At the MACE-MPA-0 (machine-learned potential) level, orthorhombic ordered WGe₀.₅Si₁.₅ [Amm2] (-0.75% (001) biaxial strain) shows a V/N of 14 A^3/atom.
According to MS2, orthorhombic MoCr₂Si₆ [C222] has a calculated band-gap energy of 0.6 eV.
At the GW (G0W0@PBE) level, B1 BaTe shows a calculated minimum vertical band gap of 3.039 eV.
According to PET-MAD-S 1.6 (machine-learned potential), Lu3InN4 [C2/c] has a V/N of 13 A^3/atom.
At the DFT-PBEsol level, rhombohedral Mo₆PbS₈ [R3̄] shows a V/N of 18 A^3/atom. Experimentally, it has a volume of 18.63 Å³/atom (diffraction).
At the PET-OMat-S+D3(BJ) (machine-learned potential) level, rhombohedral ordered Hg₀.₅Mg₀.₅Te [R3m] shows a K0 of 38 GPa.
According to DFT-PBEsol, tetragonal VO₂ [I4/mmm] (+2% [001] uniaxial strain) has a net magnetization of 0.3 Bohr magnetons per atom.
At the DFT-PBEsol level, tetragonal PdPt₃ [P4/mmm] (in the PdNi₃ lattice) shows a ⟨dNN⟩ of 2.508 Å and an average distance from the Pt site to its 12 nearest neighbors of 2.541 Å.
At the DFT-PBEsol level, hexagonal Y₃Ni₁₃B₂ [P6/mmm] (under biaxial strain of +1.5% in the (0001) plane, other dimensions fixed) shows a net magnetization of 0.1 Bohr magnetons per atom. Experimentally, unstrained Y3Ni13B2 (phase not stated) has a saturation moment per atom of 0.0139 μB (5 K, in 5 T, weak ferromagnetism).
At the WC level, trigonal In₂AlP₂As [P3m1] shows an effective mass of electrons of 0.04 m₀.
According to DFT-PBE, hexagonal V₅CoSb₃ [P6₃/mcm] has a unit cell dimension a of 7.950 Å and a length of lattice vector c of 5.204 Å.
According to DFT-PBEsol, rhombohedral ordered Hg₀.₅Zn₀.₅Te [R3̄m] has a ΔEf of -0.1 eV atom⁻¹.